Calculated properties

| Crystal | Space group | Case | Theory | Mean atomic volume [A^3/atom] | measured |
|---|---|---|---|---|---|
| SiC2F5 | P1 | - | r2SCAN+rVV10 | 13 | - |
| Be3Ti7N9 (beryllium titanium nitride) | R3m | - | PBE | 9 | - |
| Fe7Sb (iron antimonide) | Im-3m | - | r²SCAN | 13 | - |
| AgAsSe2 | P2/c | - | r²SCAN | 29 | AgAsSe2 (R-3m): volume 22.54 Å³/atom (diffraction) |
| BaAgSi (barium silver silicide) | P63/mmc | - | r²SCAN | 28 | - |
| RuTiPbNaO6 | Cm | - | r2SCAN+rVV10 | 12 | - |
| Ba4PbBi2O10 (barium lead bismuth oxide) | I4/mmm | - | r²SCAN | 17 | - |
| ErIr4B4 (erbium iridium boride) | P2/c | - | PBE | 13 | - |
| CN2S2Cl2 | Pbca | - | r2SCAN+D4 | 19 | - |
| Lu3S4 (lutetium sulfide) | Cmmm | - | r²SCAN | 22 | - |
| perovskite VKF3 | Pm-3m | - | PBE | 15 | volume 14.10 Å³/atom (diffraction) |
| CrO2H | Cmc21 | - | r2SCAN+rVV10 | 9 | CrO2H (Pmn21): volume 7.82 Å³/atom (diffraction) |
| AgSiBO4 | I-4 | - | r²SCAN | 11 | - |
| CeNb4Ru5 intermetallic | P4/m | - | PBE | 17 | - |
| MnSrSbAs | Pnma | - | r²SCAN | 26 | - |
| NaAgMoO4 (sodium silver molybdenum oxide) | I212121 | - | r²SCAN | 17 | - |
| K2MnBr6 (potassium manganese bromide) | Fm-3m | - | r2SCAN+rVV10 | 29 | - |
| CaCeTa2O8 (calcium cerium tantalum oxide) | P2 | no spin | r²SCAN | 13 | - |
| CaLaFe2O6 (calcium lanthanum iron oxide) | Pmn21 | - | r²SCAN | 11 | CaLaFe2O6 (P-1): volume 12.11 Å³/atom (diffraction) |
| Sc6RhTe2 | P-62m | - | r²SCAN | 22 | volume 22.00 Å³/atom (diffraction) |
| ErNiGa intermetallic | Pnma | - | PBE | 18 | - |
| CsF (cesium fluoride) | F-43m | - | r²SCAN | 36 | CsF (Fm-3m): volume 27.11 Å³/atom (diffraction) |
| barite-type CrBaO4 | - | - | r2SCAN+U | 15 | volume 15.38 Å³/atom (diffraction) |
| ordered Hg0.75Zn0.25Cl | C2/m | - | r2SCAN+D4 | 26 | - |